| crystal | symmetry | system | functional | remark | volume per atom [Å³/atom] | experiment |
|---|---|---|---|---|---|---|
| HfTiAg4Al2 | P-6m2, no. 187 | - | r²SCAN+SOC | - | 17.7 | - |
| Sc2ZrIn | P4/mmm | +2% biaxial strain in the (001) plane | PET-OMAD-S (machine-learned potential) | doubtful: it relaxed to a cell whose proportions differ from the given one's by over 8% | 22.5 | - |
| CrAu3 | Pm-3m, no. 221 | - | GGA-PBEsol | not the ground state | 16.5 | - |
| B11 TiAg | - | - | GAM | - | 18.1 | TiAg (P4/mmm): volume = 17.17 Å³/atom (diffraction) |